{"formula": "orthorhombic Li₂GaAlGe₂", "sg": "Ima2, orthorhombic", "xc": "PET-OMat-S (machine-learned potential)", "shear modulus (Hill average) [GPa]": 47.73, "Young's modulus (Hill average) [GPa]": 113.7, "highest zone-centre vibration of the computed cell [cm⁻¹]": 368.2, "energy relative to the R3m order [meV/atom]": 0.618, "Poisson's ratio (Hill average)": 0.191, "longitudinal speed of sound in a polycrystal [km/s]": 5.676}
{"formula": "trigonal Ga₃NPAs", "sg": "P3m1, trigonal", "xc": "PET-OMat-S (machine-learned potential)", "shear modulus (Hill average) [GPa]": 41.98, "Young's modulus (Hill average) [GPa]": 107.2, "elastic constant C11 [GPa]": 130.4, "elastic constant C12 [GPa]": 54.07, "elastic constant C13 [GPa]": 45.31, "elastic constant C33 [GPa]": 175.8}
{"formula": "tetragonal Fe₇CoMnNi₅", "sg": "P4mm, tetragonal", "xc": "PET-OMat-S (machine-learned potential)", "shear modulus (Hill average) [GPa]": 80.80, "Young's modulus (Hill average) [GPa]": 203.6, "elastic constant C11 [GPa]": 291.1, "elastic constant C12 [GPa]": 6.93, "elastic constant C13 [GPa]": 113.2, "elastic constant C33 [GPa]": 228.7}
{"formula": "zinc-blende AlP", "sg": "F4̄3m, cubic", "xc": "PBEsol", "shear modulus (Hill average) [GPa]": 45.75, "Young's modulus (Hill average) [GPa]": 116.8, "energy relative to the wurtzite structure [meV/atom]": -3.22, "Poisson's ratio (Hill average)": 0.276, "Vickers hardness (empirical estimate) [GPa]": 6.909, "experiment": "Knoop hardness = 500 kgf/mm², or 4.9 GPa (zincblende)"}
{"formula": "Te", "sg": "Pm-3m", "xc": "r2SCAN", "remark": "doubtful", "shear modulus (Hill average) [GPa]": 6.46, "Young's modulus (Hill average) [GPa]": 18.64, "elastic constant C11 [GPa]": 80.04, "elastic constant C12 [GPa]": 42.01, "experiment": "Te (P3121): shear modulus = 15.7 GPa (291 K); Te (trigonal, P3121): Young's modulus = 43 GPa"}
{"formula": "orthorhombic CoPtNi₂", "sg": "Pmmm, orthorhombic", "xc": "SevenNet-0 (machine-learned potential)", "shear modulus (Hill average) [GPa]": 69.72, "Young's modulus (Hill average) [GPa]": 190.9, "Poisson's ratio (Hill average)": 0.369, "longitudinal speed of sound in a polycrystal [km/s]": 5.142, "transverse speed of sound in a polycrystal [km/s]": 2.343, "elastic Debye temperature [K]": 342.1}
{"formula": "rhombohedral WTaCAl", "sg": "R3m, rhombohedral", "xc": "MACE-MPA-0 (machine-learned potential)", "shear modulus (Hill average) [GPa]": 56.19, "Young's modulus (Hill average) [GPa]": 152.5, "elastic constant C11 [GPa]": 297.2, "elastic constant C12 [GPa]": 117.5, "elastic constant C13 [GPa]": 115.8, "elastic constant C33 [GPa]": 304.2}
{"formula": "trigonal HgCd₃S₃Se", "sg": "P3m1, trigonal", "xc": "PET-OMat-S+D3(BJ) (machine-learned potential)", "shear modulus (Hill average) [GPa]": 15.54, "Young's modulus (Hill average) [GPa]": 42.62, "elastic constant C11 [GPa]": 76.96, "elastic constant C12 [GPa]": 47.72, "elastic constant C13 [GPa]": 40.25, "elastic constant C33 [GPa]": 87.12}
{"formula": "ZnSe", "sg": "F-43m", "case": "on the lattice of ZnS", "xc": "r2SCAN", "shear modulus (Hill average) [GPa]": 26.59, "Young's modulus (Hill average) [GPa]": 74.32, "elastic constant C11 [GPa]": 139.2, "elastic constant C12 [GPa]": 112.2, "elastic constant C44 [GPa]": 41.74, "experiment": "unstrained ZnSe (F-43m): shear modulus = 29.1 GPa, Young's modulus = 75.4 GPa (polycrystal, ultrasonic pulse-echo overlap), C44 = 41.2 GPa; unstrained ZnSe (cubic, F-43m): C11 = 85 GPa (single crystal, 298 K), C12 = 49.8 GPa"}
{"formula": "monoclinic In₄Al₂P₅Sb", "sg": "Cm, monoclinic", "xc": "PET-MAD-S 1.6 (machine-learned potential)", "shear modulus (Hill average) [GPa]": 31.36, "Young's modulus (Hill average) [GPa]": 80.82, "Poisson's ratio (Hill average)": 0.288, "Vickers hardness (empirical estimate) [GPa]": 4.736, "longitudinal speed of sound in a polycrystal [km/s]": 4.935, "transverse speed of sound in a polycrystal [km/s]": 2.691}
{"formula": "tetragonal BeSeO₄", "sg": "I4̄, tetragonal", "xc": "LAK", "shear modulus (Hill average) [GPa]": 29.21, "Young's modulus (Hill average) [GPa]": 68.91, "elastic constant C11 [GPa]": 75.47, "elastic constant C12 [GPa]": -9.34, "elastic constant C13 [GPa]": 33.13}
{"formula": "orthorhombic Sn₂CSi₅", "sg": "Cmm2, orthorhombic", "xc": "PET-OMAD-S (machine-learned potential)", "shear modulus (Hill average) [GPa]": 43.84, "Young's modulus (Hill average) [GPa]": 112.7, "Poisson's ratio (Hill average)": 0.285, "Vickers hardness (empirical estimate) [GPa]": 6.619, "longitudinal speed of sound in a polycrystal [km/s]": 6.030, "transverse speed of sound in a polycrystal [km/s]": 3.307}
{"formula": "rhombohedral NaSbS₂", "sg": "R3̄m, rhombohedral", "xc": "MACE-MPA-0 (machine-learned potential)", "shear modulus (Hill average) [GPa]": 23.47, "Young's modulus (Hill average) [GPa]": 59.03, "elastic constant C11 [GPa]": 79.59, "elastic constant C12 [GPa]": 25.63, "elastic constant C13 [GPa]": 25.51, "elastic constant C33 [GPa]": 57.04}
{"formula": "fcc Ir", "xc": "GFN1-xTB (tight binding)", "shear modulus (Hill average) [GPa]": 108.6, "Young's modulus (Hill average) [GPa]": 278.3, "elastic constant C11 [GPa]": 350.4, "elastic constant C12 [GPa]": 142.9, "elastic constant C44 [GPa]": 111.9, "experiment": "shear modulus = 214 GPa, Young's modulus = 530 GPa (fcc, 298 K, annealed), C11 = 580 GPa (single crystal, 300 K), C12 = 242 GPa (fcc, 298 K), C44 = 270 GPa (0 K)"}
{"formula": "tetragonal CrHfCN", "sg": "P4/mmm, tetragonal", "xc": "MACE-MPA-0 (machine-learned potential)", "shear modulus (Hill average) [GPa]": 157.8, "Young's modulus (Hill average) [GPa]": 389.1, "elastic constant C11 [GPa]": 490.0, "elastic constant C12 [GPa]": 186.0, "elastic constant C13 [GPa]": 72.09, "elastic constant C33 [GPa]": 544.0}
{"formula": "tetragonal Hg₃S₂Se", "sg": "I4̄m2, tetragonal", "case": "with the lattice vectors of Cd₃S₂Se", "xc": "PET-MAD-S 1.6 (machine-learned potential)", "shear modulus (Hill average) [GPa]": 10.36, "Young's modulus (Hill average) [GPa]": 29.38, "elastic constant C11 [GPa]": 79.09, "elastic constant C12 [GPa]": 43.87, "elastic constant C13 [GPa]": 56.38, "elastic constant C33 [GPa]": 65.94}